Crystal & Space group & Case & experiment & Method & Result \\
\hline
monoclinic Ag2Bi4WO10 & No. 7 & (110) surface plane & - & r²SCAN+rVV10 & surface formation energy 0.91 J m-2 \\
orthorhombic Tl5SrTiNbSe8 & No. 18 & - & - & r²SCAN+rVV10 & elastic shear modulus 9 GPa; Young modulus 24 GPa \\
triclinic NaMoO2 & No. 2 & temperature: 300 & - & Boltzmann equation in r²SCAN & orientation-averaged phonon thermal conductivity at 300 K from r²SCAN Boltzmann transport calculations 10.84 W/m-K; lattice thermal conductivity along the least conductive direction at 300 K (BTE, r2SCAN) 6.15 W/m-K; max/min LTC anisotropy at 300 K (DFT-r2SCAN + BTE) 2.31; mean fractional phonon linewidth at T = 300 K from r²SCAN Boltzmann transport calculations 1.10 %; coherence fraction κC/(κP + κC) at 300 K from r2SCAN BTE calculations 3.12 % \\
K2NiF4-type distrontium titanate & - & - & band gap = 3.5 eV (powder, UV-Vis against BaSO4) & G0W0 with spin-orbit coupling & calculated bandgap energy 4.06 eV \\
Li2GeSe2 & P21/m & - & - & r²SCAN+rVV10 & atomic volume 23.2 Å³/atom \\
GeSiSe4 & I-4 & - & - & r²SCAN+rVV10 & ΔEf -0.40 eV per atom \\
trigonal NaSc2O3 & No. 164 & - & - & r2SCAN & atomic volume 11.4 Å³/atom \\
tetragonal Mg2Be8Se7S3 & No. 115 & - & - & r²SCAN+rVV10 & atomic volume 17.8 Å³/atom \\
orthorhombic Sc5Pt2Au3Sn3Sb2 & No. 44 & temperature: 300, bands: hse06, carriers: holes, doping: 19 & - & strained cells' levels (r²SCAN, without spin-orbit coupling) & valence-band deformation potential 2.3 eV \\
tetragonal LiSc2Zn4Al & No. 123 & - & - & PBEsol & elastic shear modulus 42 GPa; Young modulus 108 GPa \\
monoclinic IrSiS & No. 14 & - & - & HSE06, on the structure from r²SCAN+rVV10, of the electrons alone, at long wavelengths & HSE06 birefringence 0.166; HSE06 refractive index 3.449 \\
tetragonal SrTiN2 & No. 129 & - & band gap = 1.63 eV (polycrystal, optical absorption edge) & HSE06 & calculated direct band gap 1.99 eV; calculated density 4.72 g/cc; energy above the lowest-energy combination of other phases -147 meV/atom \\